Computed values

Co<sub>3</sub>NiIn<sub>12</sub> (Amm2), under 3 GPa / DFT (PBEsol) / V/N 19.5 Å^3/atom
MgBi2O6 (P42/mnm) / DFT-LDA (remark: doubtful: it includes the strain energy of another functional's geometry) / E<sub>f</sub> -1.60 eV per atom
Ni<sub>3</sub>AuSn<sub>2</sub> (P6<sub>3</sub>/mmc) / LAK / calculated E<sub>gap</sub> 0.00 eV
Pb<sub>2</sub>Ge<sub>4</sub>SeTe<sub>5</sub> (C2/m) / SevenNet-0 (machine-learned potential) / bulk modulus B 38 GPa
Lu<sub>2</sub>C<sub>3</sub>N<sub>6</sub> (C2/m), keeping the Y<sub>2</sub>C<sub>3</sub>N<sub>6</sub> lattice / hybrid DFT (HSE06) / calculated min. direct gap 3.926 eV
ordered LaAs<sub>0.5</sub>Sb<sub>0.5</sub> (P4/mmm) / OFR2 (remark: doubtful: it includes the strain energy of another functional's geometry) / E − E(R-3m ordering) 30.75 meV/atom
CuNb<sub>2</sub>O<sub>6</sub> (P4<sub>2</sub>/mnm) / r2SCAN+rVV10 / V/N 11.3 Å^3/atom [experiment: CuNb2O6 (Pbcn): volume = 11.26 Å³/atom (diffraction)]
Mo<sub>2</sub>Pd<sub>3</sub>Au<sub>3</sub> (Pmmn) / SOGGA11 / density of states within about 0.4 eV of the Fermi energy 1.116 states/eV per atom / largest atomic spin magnetic moment 0.000 Bohr magnetons
InGa<sub>2</sub>AlAs<sub>4</sub> (I-4) / DFT (r2SCAN) / hole effective mass m<sub>h</sub>* harmonically averaged over directions 0.149 m_e / G<sub>H</sub> 41.54 GPa / Hill Young's modulus E<sub>H</sub> 104.0 GPa / elastic stiffness c11 108.6 GPa / elastic stiffness c12 50.39 GPa
Ta<sub>2</sub>Co<sub>2</sub>GeSi (Pmc2<sub>1</sub>) / DFT (r2SCAN) / density of states within about 0.4 eV of the Fermi energy 0.426 states/eV per atom
RuCu<sub>4</sub>Ag<sub>4</sub> (I4/mmm) / hybrid DFT (HSE06) / E<sub>f</sub> 0.26 eV per atom
Sn2Pb3S2Se3 (R3m) / r2SCAN-L (remark: doubtful: it includes the strain energy of another functional's geometry) / E<sub>f</sub> -0.57 eV per atom